Calculated properties

CuSi2P3 (Imm2, no. 44), at 9 GPa | PET-OMAD-S (machine-learned potential) | mean κ_lat (T = 300 K): 20.10 W/m·K | isotropic average of the lattice thermal conductivity tensor at room temperature in the absence of isotopic disorder: 20.38 W/m·K
ordered GaP0.25Sb0.75 (Amm2, no. 38) | PET-OMAD-S (machine-learned potential) | mean κ_lat (T = 300 K): 13.59 W/m·K | isotropic average of the lattice thermal conductivity tensor at room temperature in the absence of isotopic disorder: 13.82 W/m·K
Cd3HgTe4 (P3m1) | PET-OMAD-S (machine-learned potential) | mean κ_lat (T = 300 K): 1.555 W/m·K | 300 K lattice thermal conductivity (LTC) transverse to the c axis: 1.642 W/m·K | lattice thermal conductivity in the c direction at room temperature: 1.381 W/m·K | isotropic average of the lattice thermal conductivity tensor at room temperature in the absence of isotopic disorder: 1.565 W/m·K
HgZn2S3 (Imm2, no. 44) | PET-OMAD-S+D3(BJ) (machine-learned potential) | mean κ_lat (T = 300 K): 4.455 W/m·K | isotropic average of the lattice thermal conductivity tensor at room temperature in the absence of isotopic disorder: 4.547 W/m·K
PNO (P32, no. 145) | PET-OMat-S+D3(BJ) (machine-learned potential) | mean κ_lat (T = 300 K): 17.49 W/m·K | 300 K lattice thermal conductivity (LTC) transverse to the c axis: 12.56 W/m·K | lattice thermal conductivity in the c direction at room temperature: 27.36 W/m·K | isotropic average of the lattice thermal conductivity tensor at room temperature in the absence of isotopic disorder: 17.50 W/m·K
Al2S3 (R-3, no. 148) | GGA-PBEsol (remark: doubtful: two programs disagree under PBEsol) | mean κ_lat (T = 300 K): 7.076 W/m·K | 300 K lattice thermal conductivity (LTC) transverse to the c axis: 7.779 W/m·K | isotropic average of the lattice thermal conductivity tensor at room temperature in the absence of isotopic disorder: 7.095 W/m·K
Cd3S2Se (P63mc, no. 186) | PET-MAD-S 1.6 (machine-learned potential) | mean κ_lat (T = 300 K): 6.277 W/m·K | 300 K lattice thermal conductivity (LTC) transverse to the c axis: 6.446 W/m·K | lattice thermal conductivity in the c direction at room temperature: 5.938 W/m·K | isotropic average of the lattice thermal conductivity tensor at room temperature in the absence of isotopic disorder: 6.487 W/m·K
MgGa2SiN4 (I-42m, no. 121), -1.5% biaxial strain in the (001) plane | PET-MAD-S 1.6 (machine-learned potential) | mean κ_lat (T = 300 K): 92.61 W/m·K | 300 K lattice thermal conductivity (LTC) transverse to the c axis: 95.00 W/m·K | lattice thermal conductivity in the c direction at room temperature: 87.84 W/m·K | isotropic average of the lattice thermal conductivity tensor at room temperature in the absence of isotopic disorder: 99.83 W/m·K
InGa2AsBi2 (I-4m2) | r2SCAN meta-GGA (remark: metallic, and in good metals electrons carry most of the heat; the lattice part leaves out scattering by electrons, so may be too high) | mean κ_lat (T = 300 K): 3.983 W/m·K | 300 K lattice thermal conductivity (LTC) transverse to the c axis: 4.574 W/m·K | isotropic average of the lattice thermal conductivity tensor at room temperature in the absence of isotopic disorder: 3.998 W/m·K
ordered In0.25Al0.75As (P-43m, no. 215) | PET-MAD-S 1.6 (machine-learned potential) | mean κ_lat (T = 300 K): 27.86 W/m·K | isotropic average of the lattice thermal conductivity tensor at room temperature in the absence of isotopic disorder: 27.93 W/m·K
CdSb-type ZnAs, -0.8% uniaxial strain along [010] | PET-MAD-S 1.6 (machine-learned potential) | mean κ_lat (T = 300 K): 3.405 W/m·K | isotropic average of the lattice thermal conductivity tensor at room temperature in the absence of isotopic disorder: 3.422 W/m·K [lab value: unstrained ZnAs (Pbca): thermal conductivity = 2 W/(m K) (295 K, total conductivity measured at 2-400 K)]
w-AlN, -0.75% biaxial strain in the (11-20) plane | PET-OMAD-S (machine-learned potential) | mean κ_lat (T = 300 K): 326.5 W/m·K | 300 K lattice thermal conductivity (LTC) transverse to the c axis: 334.3 W/m·K | lattice thermal conductivity in the c direction at room temperature: 311.1 W/m·K | isotropic average of the lattice thermal conductivity tensor at room temperature in the absence of isotopic disorder: 327.0 W/m·K [lab value: unstrained AlN (P63mc): thermal conductivity = 285 W/(m K) (300 K), thermal conductivity = 285 W/(m K) (295 K), thermal conductivity = 170 W/(m K) (packaging material)]
ordered AlAs0.2Sb0.8 (R3m, no. 160), at 1 GPa | PET-MAD-S 1.6 (machine-learned potential) | mean κ_lat (T = 300 K): 29.52 W/m·K | 300 K lattice thermal conductivity (LTC) transverse to the c axis: 32.04 W/m·K | isotropic average of the lattice thermal conductivity tensor at room temperature in the absence of isotopic disorder: 30.03 W/m·K
ordered Al0.25Ga0.75N (Pm-3m, no. 221) | r2SCAN meta-GGA | mean κ_lat (T = 300 K): 20.14 W/m·K | isotropic average of the lattice thermal conductivity tensor at room temperature in the absence of isotopic disorder: 20.24 W/m·K
ordered Hg0.5Zn0.5Te (P-4m2, no. 115), +3% biaxial strain in the (001) plane | PET-OMat-S (machine-learned potential) | mean κ_lat (T = 300 K): 1.623 W/m·K | 300 K lattice thermal conductivity (LTC) transverse to the c axis: 1.881 W/m·K | lattice thermal conductivity in the c direction at room temperature: 1.108 W/m·K | isotropic average of the lattice thermal conductivity tensor at room temperature in the absence of isotopic disorder: 1.633 W/m·K
InGa2P3 (Imm2, no. 44) | PET-OMat-S (machine-learned potential) | mean κ_lat (T = 300 K): 40.01 W/m·K | isotropic average of the lattice thermal conductivity tensor at room temperature in the absence of isotopic disorder: 41.31 W/m·K
Mg2CdO3 (P-3m1), -1.6% biaxial strain in the (10-10) plane | PET-MAD-S 1.6 (machine-learned potential) | mean κ_lat (T = 300 K): 10.49 W/m·K | 300 K lattice thermal conductivity (LTC) transverse to the c axis: 11.60 W/m·K | lattice thermal conductivity in the c direction at room temperature: 8.290 W/m·K | isotropic average of the lattice thermal conductivity tensor at room temperature in the absence of isotopic disorder: 10.84 W/m·K
MgTe (R3m), at 2 GPa | PET-OMat-S (machine-learned potential) | mean κ_lat (T = 300 K): 6.289 W/m·K | 300 K lattice thermal conductivity (LTC) transverse to the c axis: 6.333 W/m·K | lattice thermal conductivity in the c direction at room temperature: 6.200 W/m·K | isotropic average of the lattice thermal conductivity tensor at room temperature in the absence of isotopic disorder: 6.460 W/m·K
Sn2HfSiO8 (C2/m, no. 12) | r2SCAN meta-GGA (remark: doubtful) | mean κ_lat (T = 300 K): 9.818 W/m·K | isotropic average of the lattice thermal conductivity tensor at room temperature in the absence of isotopic disorder: 9.930 W/m·K
ordered Mg0.75Zn0.25O (P-6m2, no. 187) | PET-MAD-S 1.6 (machine-learned potential) | mean κ_lat (T = 300 K): 31.73 W/m·K | 300 K lattice thermal conductivity (LTC) transverse to the c axis: 27.53 W/m·K | lattice thermal conductivity in the c direction at room temperature: 40.12 W/m·K | isotropic average of the lattice thermal conductivity tensor at room temperature in the absence of isotopic disorder: 33.27 W/m·K
ordered Ge0.2Si0.8 (R-3m, no. 166) | PET-OMat-S (machine-learned potential) | mean κ_lat (T = 300 K): 61.06 W/m·K | 300 K lattice thermal conductivity (LTC) transverse to the c axis: 70.79 W/m·K | lattice thermal conductivity in the c direction at room temperature: 41.58 W/m·K | isotropic average of the lattice thermal conductivity tensor at room temperature in the absence of isotopic disorder: 69.08 W/m·K [lab value: Ge0.2Si0.8 (alloy, Fd-3m): thermal conductivity = 9 W/(m K) (298 K, bulk alloy, approximate)]
Sr2BN2Br (R-3m, no. 166) | PET-OMat-S (machine-learned potential) | mean κ_lat (T = 300 K): 3.964 W/m·K | 300 K lattice thermal conductivity (LTC) transverse to the c axis: 4.858 W/m·K | lattice thermal conductivity in the c direction at room temperature: 2.175 W/m·K | isotropic average of the lattice thermal conductivity tensor at room temperature in the absence of isotopic disorder: 4.001 W/m·K
rock-salt SrO | r2SCAN meta-GGA (remark: doubtful) | mean κ_lat (T = 300 K): 13.88 W/m·K | isotropic average of the lattice thermal conductivity tensor at room temperature in the absence of isotopic disorder: 13.93 W/m·K [lab value: thermal conductivity = 0.12 W/(cm K) (rocksalt, 298 K)]
Cd4TeSe3 (P-43m) | r2SCAN meta-GGA | mean κ_lat (T = 300 K): 5.383 W/m·K | isotropic average of the lattice thermal conductivity tensor at room temperature in the absence of isotopic disorder: 5.471 W/m·K